First-principles data

According to r2SCAN+U, monoclinic CaO₈SnW₂ [C2] has a volume of 13.7 Å³/atom.

According to r2SCAN+rVV10, KLiZn2As2 [P-3m1] has a volume of 20.6 Å³/atom.

At the r2SCAN+rVV10 level, triclinic AuGa₂NaTe₄ [P1] shows a volume of 30.7 Å³/atom.

At the r2SCAN level, monoclinic AgLaMgO₆Te [P2₁] shows a volume of 12.2 Å³/atom.

At the r2SCAN+rVV10 level, monoclinic As₂AuCuTe₂ [Cc] shows a volume of 23.9 Å³/atom.

According to r2SCAN, tetragonal BCuS₄Sr [P4₂/mnm] has a volume of 22.8 Å³/atom.

According to r2SCAN+rVV10, orthorhombic BaTe₃Zr [Pnma] has a volume of 33.5 Å³/atom.

Measurements on Mn3O10Sr4 (Cmce) find a volume of 12.58 Å³/atom (293 K, diffraction). At the r2SCAN+U level, orthorhombic Mn₃O₁₀Sr₄ [Cmce] shows a volume of 12.6 Å³/atom.

According to r2SCAN, TiV10RuSi4 [I-42m] has a volume of 12.9 Å³/atom.

Experiment gives Os2Si3 (Pbcn) a volume of 13.74 Å³/atom (diffraction). At the r2SCAN level, orthorhombic Os₂Si₃ (osmium sesquisilicide) [Pbcn] shows a volume of 14.0 Å³/atom.

At the r2SCAN+U level, triclinic O₇Si₂V₂ [P-1] shows a volume of 10.8 Å³/atom.

Experimentally, MoN (P63mc) has a volume of 10.01 Å³/atom (diffraction). According to r2SCAN, hexagonal MoN (molybdenum mononitride) [P-6m2] has a volume of 10.0 Å³/atom.

According to r2SCAN, hexagonal C₂MoNb [P6₃/mmc] has a volume of 10.7 Å³/atom.

Experimentally, V2O5 (Pmmn) has a volume of 12.80 Å³/atom (292 K, diffraction). According to r2SCAN+rVV10, V2O5 [C2] has a volume of 11.5 Å³/atom.

At the r2SCAN level, CaAgI3 [C2/m] shows a volume of 39.1 Å³/atom.

At the r2SCAN+rVV10 level, trigonal BiIr₂Te₃ [P-3m1] shows a volume of 24.9 Å³/atom.